Within PBE, ZrCr2N3 (I4/mmm, tetragonal) (remark: not the ground state) is found to have an atomic volume of 10.3 Å3/atom. Cs2InScBr6 (Fm-3m, cubic) was studied in PBEsol, where its bulk modulus B equals 18 GPa. Within PET-OMat-S (machine-learned potential), BaMg2Bi2 (P-3m1, trigonal) (+2.4% uniaxial strain along [0001]) is found to have an atomic volume of 35.6 Å3/atom. Experiment gives unstrained BaMg2Bi2 (P-3m1) a volume of 33.63 Å³/atom (diffraction). Within PBE, Na2Si2O5 (disodium disilicate) (P4/mmm, tetragonal) (remark: doubtful) is found to have a direction-averaged hole mass m_h (harmonic mean) of 1.179 m0.